First-principles data

Ba2ThCu2Se5 [#12], neutral Cu-site vacancy, 30-atom cell, from the pure elements
functional: PET-OMat-S (machine-learned potential)
formation energy: 0.27 eV

YMn2PN [#63], (100) face, 7.1 Å film
functional: r2SCAN+rVV10
surface energy: 1.96 J/m²

Ge2Sb4STe7 [#6], 2D sheet, 2 layers
functional: r2SCAN+rVV10
remark: doubtful
work function: 5.64 eV

MgPt2Ga [#194], neutral Mg-site vacancy, 32-atom cell, from the pure elements
functional: OFR2
remark: doubtful: it includes the strain energy of another functional's geometry
formation energy: 3.05 eV

CaCu5-type YFe5 [#191]
functional: r2SCAN
lattice constant a: 5.135 Å
lattice constant c: 3.928 Å
experiment: a = 4.87, c = 4.06 Å (diffraction)

ordered In0.8Ga0.2N [#44], (100) face, 5.2 Å film
functional: LDA
remark: doubtful: it includes the strain energy of another functional's geometry
surface energy: 1.81 J/m²

In2Si2O7 [Fd-3m], Pt substituting for In, 1 in 8
functional: PET-OMat-S (machine-learned potential)
substitution energy: 4.25 eV

HfTiSSe3, sheet
functional: HSE06
calculated widest gap near the Fermi level: 0.705 eV
calculated gap between filled and empty levels: 0.705 eV

NaLiMgCoF6 [#146]
functional: r2SCAN
volume: 11.0 Å³ per atom

zinc-blende AlAs [F-43m], Li substituting for Al, 1 in 16
functional: HSE06
remark: doubtful
net spin moment of the cell: 0.250 μB
largest spin moment on one atom: 0.021 μB

Ta2RuCoSi2 [#166], (11-20) face, 7.8 Å film
functional: PET-OMat-S (machine-learned potential)
surface energy: 2.00 J/m²

Zr5Cu3 [#123], neutral interstitial O, 32-atom cell
functional: optPBE-vdW
density of states within about 0.4 eV of the Fermi level: 0.856 states/eV per atom

Zr3RhNi2Ga3 [#189], (10-10) face, 12.0 Å film
functional: HSE06
work function: 3.97 eV

wurtz-stannite Ag2CdSiS4, Ag-site Zn, 1 in 8
functional: HSE06
calculated widest gap near the Fermi level: 1.987 eV
calculated gap between filled and empty levels: 0.000 eV
experiment: undoped Ag2CdSiS4 (Pmn21): band gap = 2.56 eV (powder, diffuse reflectance)

zinc molybdate, Zn-site Cd in a sheet, 1 in 6
functional: r2SCAN
lattice constant a: 4.783 Å
lattice constant b: 4.877 Å
height between the outermost atoms: 4.578 Å
mean distance from the doped site to its 4 nearest neighbours: 2.159 Å
change in area per atom: 1.823 %

HfV3O8 [#8], neutral vanadium-site vacancy (site 1 of 3), 36-atom cell, from the pure elements
functional: HSE06
remark: doubtful: it includes the strain energy of another functional's geometry
formation energy: 5.42 eV

Ba2SrIn2P4 [C2/m]
functional: r2SCAN
volume: 28.4 Å³ per atom

LaTa3O9 [Pnma], neutral La interstitial, 52-atom cell, from the pure elements
functional: MS0
remark: doubtful: it includes the strain energy of another functional's geometry
formation energy: 0.28 eV

Li2CaAg2P2 [#166], (10-11) face, 10.9 Å film
functional: MS-B86bl
ionization energy: 3.44 eV

Zr6O3N [R3]
functional: MS1
remark: doubtful: it includes the strain energy of another functional's geometry
energy of mixing from Zr3O2 and Zr3N2 in the R-3c structure: -10.03 meV/atom

NbFeCo4 [#216], neutral Co-on-Fe antisite, 24-atom cell
functional: r2SCAN
density of states within about 0.4 eV of the Fermi level: 1.030 states/eV per atom
spin polarisation near the Fermi level: -57.62 %
net spin moment of the cell: 31.38 μB
largest spin moment on one atom: 2.918 μB

K2IrF6 [P-3m1], neutral He interstitial, 27-atom cell
functional: GW (G0W0 from r2SCAN)
calculated gap between filled and empty levels: 3.256 eV

VSnO2 [#166], Sn-site Bi, 1 in 7
functional: r2SCAN
remark: doubtful: the run may have ended in a false, metastable or unconverged electronic or spin state
density of states within about 0.4 eV of the Fermi level: 0.439 states/eV per atom
spin polarisation near the Fermi level: 72.79 %
net spin moment of the cell: 13.69 μB
largest spin moment on one atom: 1.670 μB

K2AgVSe4 [#70], (100) face, 7.3 Å film
functional: PET-OMat-S (machine-learned potential)
surface energy: 0.66 J/m²

Ruddlesden-Popper Ba2SnO4 [I4/mmm], Au substituting for Sn, 1 in 5
functional: TASK
net spin moment of the cell: 1 μB
largest spin moment on one atom: 0.403 μB

UFe2CSi [#63], (100) face, 5.5 Å film
functional: PBEsol
remark: doubtful
surface energy: 2.90 J/m²

YNi2Cu4 [I4/mmm], (101) surface, 3.8 Å film
functional: LDA
work function: 4.98 eV

Ti5Ga3 [I4/mcm], (101) surface, 8.9 Å film
functional: PBEsol
work function: 3.98 eV

Y4N2Te3 [#12], (010) face, 8.1 Å film
functional: PET-MAD-S 1.6 (machine-learned potential)
surface energy: 0.85 J/m²

CuH3NCl [#199], Cl-site S, 1 in 8
functional: r2SCAN
substitution energy: 1.81 eV

Al4Zr2C5 [#166], Al-site In (site 2 of 2), 8.33% In
functional: r2SCAN
lattice constant a: 3.356 Å
lattice constant c: 41.42 Å
mean distance from the doped site to its 4 nearest neighbours: 2.242 Å
change in volume per atom: 1.945 %

Zr2AuB2 [Cmmm], Sc substituting for Zr, 1 in 12
functional: r2SCAN+D3(BJ)-ATM
density of states within about 0.4 eV of the Fermi level: 0.458 states/eV per atom